Calculated properties

Crystal & Space group & System & Functional & Result & measured \\
\hline
Hf2Sb3Te & Cm & - & r2SCAN meta-GGA & shear elastic modulus 49 GPa; Young's modulus 122 GPa & - \\
ZrTaN(001) & P4/nmm & - & RPBE & RPBE adsorption energy of H 0.35 eV; RPBE adsorption energy of O -0.01 eV; RPBE adsorption energy difference E$_{ads}$(H) − E$_{ads}$(O) 0.36 eV & - \\
BaZrO$_3$ & I4/mcm & - & r2SCAN+rVV10 & B$_0$ 162 GPa & - \\
LiCa$_7$Si$_8$Te$_8$O$_{48}$ & P1 & - & r2SCANh & calculated density 4.54 g/cc; E$_{hull}$ (compound itself excluded from the hull) 44 meV atom⁻¹ & - \\
Pd$_2$SnTe(10-10) & P-6m2 & - & r2SCAN+rVV10 & specific surface energy 1.0 J/m2 & - \\
Hf5ZrN6 & C2/m & - & DFT (PBEsol) & E$_{form}$ -1.9 eV atom⁻¹ & - \\
SrNb$_2$O$_6$ & Pbam & - & r2SCAN meta-GGA & volume per atom 13 Å^3/atom & SrNb2O6 (P21/c): volume = 13.18 Å³/atom (diffraction) \\
K$_2$U$_3$Te$_4$O$_{18}$ & P-1 & - & HSE06 hybrid DFT & net spin moment 0.0 μB/atom & - \\
CoP2 & P21/c & (100) surface & band alignment (HSE06, as a correction to r2SCAN+rVV10) & energy difference E$_C$ − E(H⁺/H₂) at pH 7 (HSE06, vacuum scale) -0.58 eV; HSE06 driving force for water oxidation at pH 7 0.11 eV; lower of the HER and OER driving forces at pH 7 for the most stable facet (HSE06) -0.58 eV & - \\
Ta3MoCo2 & Fmm2 & (100) surface, no spin & r2SCAN meta-GGA & work function φ 4.2 eV & - \\
ZnCoFe$_4$O$_8$ & F-43m & - & HSE06 hybrid DFT & calculated smallest direct gap 2.31 eV & - \\
Ba$_2$AlGe$_2$(001) & C2/m & - & DFT (PBEsol) & specific surface energy 0.3 J/m2 & - \\
Ag$_2$CdSiS$_4$ & I-42m & point defect Fe$_\text{Ag}$ & r2SCAN, against HSE06's band edges & donor CTL below the CB minimum 0.48 eV; distance of the deepest charge transition level from the closer band edge 0.48 eV; defect emission peak energy 1.45 eV; classical energy barrier to non-radiative capture at the defect 3.07 eV & - \\
Cd$_2$ZnTe$_3$ & Cc & point defect B$_\text{Cd}$ & the study of a defect (r2SCAN+rVV10, against HSE06's band edges) & defect formation energy at mid-gap under the most favorable growth conditions 2.01 eV; defect formation energy at mid-gap on the lowest-energy site under the most favorable growth conditions 2.01 eV & - \\
Ti$_8$SiO$_3$(CO$_3$)$_{15}$ & P1 & - & r2SCANh & volume per atom 12 Å^3/atom & - \\
B20 NiSi(100) & - & spin-paired calculation & r2SCAN meta-GGA & specific surface energy 0.9 J/m2 & - \\